Computed values

| formula | symmetry | system | method | remark | result | lab value |
|---|---|---|---|---|---|---|
| Mg4AlTaO8 | F-43m | W substituting for Ta, 1 in 4 | hybrid DFT (HSE06) | - | calculated widest gap near the Fermi level 3.103 eV; calculated gap between filled and empty levels 1.720 eV; net spin moment of the cell 1 μB; largest spin moment on one atom 0.759 μB | - |
| Al₃As₂Sb | P6₃mc, No. 186 | - | DSH | - | calculated widest gap near the Fermi level 1.533 eV; calculated gap between filled and empty levels 1.533 eV | - |
| YCuS2 | P212121 | P substituting for S (site 1 of 2), 1 in 16 | DFT (r2SCAN) | - | calculated widest gap near the Fermi level 1.174 eV; calculated gap between filled and empty levels 0.000 eV | - |
| In2Al3P5 | I-4m2 | - | hybrid DFT (HSE06) | - | calculated widest gap near the Fermi level 2.059 eV; calculated gap between filled and empty levels 2.059 eV | - |
| α-Sb₂Te₃ | - | substitutional Be impurity at the Sb site, 1/14 substitution | HSE06+D3(BJ) | - | calculated widest gap near the Fermi level 0.676 eV; calculated gap between filled and empty levels 0.000 eV | undoped Sb2Te3 (rhombohedral, R-3m): band gap = 0.3 eV |
| MgCd₂Se₃ | Imm2, No. 44 | - | DD-PBE0 | - | calculated widest gap near the Fermi level 2.196 eV; calculated gap between filled and empty levels 2.196 eV | - |
| KLiZnO₂ | C2/m, No. 12 | substitutional Bi impurity at the Zn site, 1/6 substitution | r²SCAN-L | - | calculated widest gap near the Fermi level 1.382 eV; calculated gap between filled and empty levels 0.894 eV | - |
| Y3Sc5N8 | Pm | - | PBEsol0 | - | calculated widest gap near the Fermi level 1.540 eV; calculated gap between filled and empty levels 1.540 eV | - |
| Ga₄As₃Bi | P4̄3m, No. 215 | - | hybrid DFT (HSE06) | - | calculated widest gap near the Fermi level 0.284 eV; calculated gap between filled and empty levels 0.284 eV | - |
| GaS | R-3m | Fe substituting for Ga, 1 in 14 | DFT (LDA) | doubtful: the moment doesn't fit the electron count, so bands are partly filled on this k-mesh | calculated widest gap near the Fermi level 0.387 eV; calculated gap between filled and empty levels 0.000 eV | GaS (3-layer polytype, R-3m): band gap = 2.55 eV (film, room-temperature photoluminescence) |
| HgO | P3₂21, No. 154 | substitutional Ir impurity at the Hg site, 1/12 substitution | DD-r²SCANH | doubtful | calculated widest gap near the Fermi level 0.779 eV | undoped HgO (Pnma): band gap = 2.2 eV (at an unstated temperature) |
| SrAl₂Te₄ | Cccm, No. 66 | neutral Al-on-Te antisite defect (site 2 of 2), 28-atom host supercell | hybrid DFT (HSE06) | doubtful | calculated widest gap near the Fermi level 0.693 eV | - |
| Sc₂S₃ | Fddd, No. 70 | substitutional Au impurity at the Sc site (site 1 of 2), 1/16 substitution | hybrid DFT (HSE06) | - | calculated widest gap near the Fermi level 1.707 eV; calculated gap between filled and empty levels 1.707 eV | undoped Sc2S3 (Fddd): band gap = 2.8 eV |
| LiNbO3-type MgTiO3 | R3c | Pb substituting for Ti, 1 in 8 | PBE0 | - | calculated widest gap near the Fermi level 5.066 eV; calculated gap between filled and empty levels 5.066 eV | undoped MgTiO3 (R-3): band gap = 3.7 eV (298 K) |
| Cu₂MnGeS₄ | I4̄2m, No. 121 | - | sX-LDA | - | calculated widest gap near the Fermi level 1.843 eV; calculated gap between filled and empty levels 1.843 eV; largest spin moment on one atom 4.654 μB | Cu2MnGeS4 (Pmn21): band gap = 2.21 eV; Cu2MnGeS4 (Pmn21): ordered moment = 4.3 μB (for Mn, neutron diffraction) |
| MnS₂ | - | neutral S vacancy in a sheet, 36-atom host supercell | hybrid DFT (HSE06) | - | calculated widest gap near the Fermi level 0.520 eV; calculated gap between filled and empty levels 0.000 eV; net spin moment of the cell 38 μB; largest spin moment on one atom 3.781 μB | - |